First-principles data

Calculations on indium selenide iodide in C2/m with rVV10 (remark: doubtful: it relaxed to a cell whose proportions differ from the given one's by over 8%) yield an average volume per atom of 34.9 Å³/atom. In experiments on InSeI (I41/a), the volume is 36.45 Å³/atom (diffraction). With SCAN, we obtain for ZrAu₂Al in Fm-3m an average volume per atom of 17.6 Å³/atom. With r2SCAN, we obtain for Zr₃Ti₃Ge₂As in P-62m (-1% (0001) biaxial strain) an average volume per atom of 17.8 Å³/atom. With r2SCAN+D3(BJ)+SOC, we obtain for BaRh2P2 in I4/mmm an average volume per atom of 19.5 Å³/atom. With AM05, we obtain for TaRuNiCu in Pmmm an average volume per atom of 13.0 Å³/atom. Calculations on ordered Ba₀.₅Sr₀.₅F in R-3m (+3% (0001) biaxial strain) with r2SCAN-L yield an average volume per atom of 29.2 Å³/atom. Calculations on Ba2AuTlO4 in P4/mmm with r2SCAN yield an average volume per atom of 19.7 Å³/atom. Calculations on Hf₂ZrVN₄ in P4mm with PET-OMat-S (machine-learned potential) (remark: not the ground state) yield an average volume per atom of 11.3 Å³/atom. With r2SCAN, we obtain for Pb₃P₄ in P-43m an average volume per atom of 27.7 Å³/atom. With LDA, we obtain for Ti₆Nb₄CoPd in I4/mmm an average volume per atom of 15.4 Å³/atom. Calculations on L12 Pd3Sn in Pm-3m (+1.5% biaxial strain in the (111) plane) with r2SCAN yield an average volume per atom of 16.3 Å³/atom. When unstrained Pd3Sn (Pm-3m) is measured, the volume is 15.61 Å³/atom (diffraction). With PBEsol, we obtain for Mg₄LaY in F-43m (-1.5% (110) biaxial strain) an average volume per atom of 25.8 Å³/atom. Calculations on LaAuZnSb₂ in P3m1 with HSE06 yield an average volume per atom of 27.9 Å³/atom. Calculations on Ga₆NP₄As in R3 with r2SCAN yield an average volume per atom of 18.8 Å³/atom. Calculations on K₂NaZnF₆ in I4/m with PET-MAD-S 1.6 (machine-learned potential) (remark: doubtful) yield an average volume per atom of 13.9 Å³/atom. With r2SCAN+rVV10, we obtain for ZrSnS₄ in P-3m1 (superlattice with 2/2 periodicity) an average volume per atom of 22.9 Å³/atom. Calculations on TiGe in Immm with HSE03 yield an average volume per atom of 16.5 Å³/atom. Calculations on W₃Ru in Pm-3n with r2SCAN yield an average volume per atom of 15.4 Å³/atom. With PBEsol, we obtain for Li₃MoO₃F₃ in R3 (at 3 GPa) an average volume per atom of 9.8 Å³/atom. Calculations on V₄WRu in P4/mmm with PBEsol yield an average volume per atom of 13.4 Å³/atom. Calculations on tin(IV) hydride in I-43m with LDA yield an average volume per atom of 14.0 Å³/atom. With WC, we obtain for YPt₅Te in P4/mmm an average volume per atom of 18.4 Å³/atom. Calculations on WPt₅ in P-62m (at 1.5 GPa) with CHGNet 0.3.0 (machine-learned potential) yield an average volume per atom of 15.5 Å³/atom. With PBEsol, we obtain for NiAs-type baria in P6₃/mmc (relaxed from P63/mmc) an average volume per atom of 19.9 Å³/atom.